[GGA-PBEsol] SnWO5 (space group C2), +3% uniaxial strain along [010]: electron effective mass = 1.28 m_0
[rev-vdW-DF2] Ti2WS4Se2 (space group Cm): DOS within ~0.2 eV of EF = 0.488 states/eV per atom
[HSE06+D3] tetrafluorogermane (space group I-43m), at 2 GPa: calculated direct band gap = 8.239 eV, median optical excitation energy = 16.32 eV
[B1WC] ordered CuIn0.5Ga0.5Te2 (space group Amm2): calculated electronic band gap = 0.6 eV [measured: CuIn0.5Ga0.5Te2 (alloy, I-42d): band gap = 1.27 eV (film, optical absorption)]
[PBE+U] Co5TlF12 (space group Cmmm): highest spin magnetic moment among all atomic sites = 2.790 μB
[GGA-PBEsol] ordered Sc0.6In0.4N (space group Immm), biaxial ε∥ = +1.5%, (100) plane (remark: without LO-TO splitting): highest optical phonon frequency at Γ = 587 cm⁻¹
[HSE06+D3] C4H8N2O2Te (space group P-1) (remark: doubtful): electron effective mass = 3.17 m_0
[DFT-LDA] Nb4MoGa (space group P4/mcc), on the lattice of Hf4MoGa: DOS within ~0.4 eV of EF = 1.257 states/eV per atom
[r²SCAN+D3(BJ)] ordered MgSn0.5Ge0.5S3 (space group R3): orientationally averaged effective hole mass (harmonic average) = 0.764 m_0
[GGA-PBEsol] Pb4GeTe5 (space group R-3m): K0 = 47 GPa
[SOGGA] HfMoWN3 (space group Imm2), at 5 GPa: calculated electronic band gap = 0.0 eV
[PET-OMat-S+D3(BJ) (machine-learned potential)] AgCdPS4 (space group I-4): K0 = 31 GPa
[GW (G0W0@r²SCAN)] ordered In0.5Ga0.5S0.5Se0.5 (space group R3m), biaxial ε∥ = +1.6%, (0001) plane: calculated electronic band gap = 1.4 eV
[r²SCAN] TaPd5Zn4 (space group P4/mmm): K0 = 171 GPa
[GGA-PBEsol] ZrPtSi (space group Pnma), +2.4% uniaxial strain along [100]: mean atomic volume = 16 Å³/atom [measured: unstrained ZrPtSi (Pnma): volume = 16.17 Å³/atom (295 K, diffraction)]
[GGA-PBEsol] elemental bismuth-IV (space group Cmce): mean atomic volume = 31 Å³/atom [measured: Bi (R-3m): volume = 35.38 Å³/atom (diffraction)]
[GGA-PBEsol] Sc2GaAlN4 (space group Cm): K0 = 216 GPa
[r²SCAN+D3(BJ)] tellurium(IV) oxide (space group Ima2) (remark: doubtful): electron effective mass = 0.52 m_0
[DFT-LDA] Mo2S2SeTe (space group P3m1), -3% biaxial strain in the (0001) plane: electron effective mass = 0.50 m_0
[r²SCAN] CaLu3Se4 (space group Cmmm), fixed CaLa3Se4 cell: θD^el = 163.8 K
[rVV10] carbon bisulfide (space group P42/mnm): elastic modulus C33 = 11.25 GPa, elastic modulus C44 = 3.30 GPa, νH = 0.391
[r²SCAN] TaAl (space group Pm-3m) (remark: doubtful): ⟨vF⟩ = 4.789 10⁵ m/s
[GGA-PBEsol] ordered Mg0.5Hg0.5SiAs2 (space group Ama2): enthalpy of formation = -0.1 eV atom⁻¹
[vdW-DF-cx] Ca3LaSe4 (space group Cmmm), -1.5% uniaxial strain along [010]: DOS within ~0.2 eV of EF = 0.279 states/eV per atom
[mBEEF] hafnium triselenide (space group P21/m): calculated electronic band gap = 0.7 eV [measured: optical gap = 1.02 eV (ZrSe3 type, diffuse reflectance spectroscopy)]
[EAM (force field)] MgPdAu6 (space group I4/mmm), biaxial ε∥ = -1.6%, (001) plane: mean atomic volume = 17 Å³/atom
[GGA-PBEsol] Au5In (space group P2/m): min. optical phonon freq. at Γ (imag. as negative) = 56.77 cm⁻¹
[rMS-RPBEl] V2NiAl2B2 (space group Cmmm): DOS within ~0.2 eV of EF = 0.609 states/eV per atom
[r²SCAN] Zr2V2C3N (space group R-3m), fixed Ti2V2C3N cell: elastic modulus C33 = 669.9 GPa, elastic modulus C44 = 313.8 GPa, νH = 0.283, longitudinal sound velocity vl (polycrystalline) = 10.19 km s⁻¹, polycrystalline shear wave velocity = 5.602 km s⁻¹, θD^el = 883.1 K
[HSE] Ta6CuP2 (space group P-62m): mean atomic volume = 16 Å³/atom
[HSE] HgSnSeTe (space group R3m) (remark: doubtful: it includes the strain energy of another functional's geometry): ΔE (vs. Amm2 phase) = -68.59 meV per atom
[MACE-MPA-0 (machine-learned potential)] Cd4SnTe5 (space group I4/mmm) (remark: without LO-TO splitting): highest optical phonon frequency at Γ = 99 cm⁻¹